Computed values

Mn3PtS8 (space group R-3m), sheet, 2 layers by rVV10 => theoretical band gap Eg 0.2 eV
RbNaCdO2 (space group C2/c), (001) surface, 7.2 Å film by LDA => theoretical band gap Eg 1.2 eV
AsP (space group P2/m), sheet, 3 layers by rVV10 => theoretical band gap Eg 0.0 eV [observed: bulk AsP (alloy, Cmce): band gap 0.23 eV (FTIR absorption)]
HfTa₆Mo₂(1 0 0) surface (space group #12), 9.8 Å thick film by HSE => theoretical band gap Eg 0.0 eV
Sr2PdAg (space group Fm-3m), (110) surface, 7.9 Å film by mTASK => theoretical band gap Eg 0.0 eV
Ni₃Ag₆In₂ (space group #12) by BEEF-vdW => theoretical band gap Eg 0.0 eV
Sc₅SbSe₅(1 0 0) surface (space group #12), 11.5 Å thick film by HSE => theoretical band gap Eg 0.0 eV
Ti₂N (dititanium nitride) (space group #162), (112̄0) face, 10.2 Å thick film by BEEF-vdW => theoretical band gap Eg 0.0 eV
M-yttrium tantalate(1 1 0) surface (space group #15), 4.7 Å thick film by HSE => theoretical band gap Eg 5.8 eV [observed: bulk YTaO4 (C2/c): band gap 5.0 eV (transmittance)]
Bi₂PoSe₂ (space group #160), ultrathin sheet, number of layers: 1 by HISS => theoretical band gap Eg 1.4 eV
Mg₃WN₃(0 0 1) surface (space group #63), 6.6 Å thick film by HSE => theoretical band gap Eg 0.0 eV
CaLaAsSe (space group R3m), (11-20) surface, 6.4 Å film by BEEF-vdW => theoretical band gap Eg 0.4 eV
Sc₃PdGa₂(1 0 1) surface (space group #123), 12.6 Å thick film by HSE => theoretical band gap Eg 0.0 eV
Ta₅Ti₃Si₈ (space group #8) by HSE12s+SOC => theoretical band gap Eg 0.0 eV
Mg₃La₄Y (space group #123) by r2SCAN+SOC => theoretical band gap Eg 0.0 eV
NaBi₃O₄Br₂ (space group #38) by HISS => theoretical band gap Eg 3.6 eV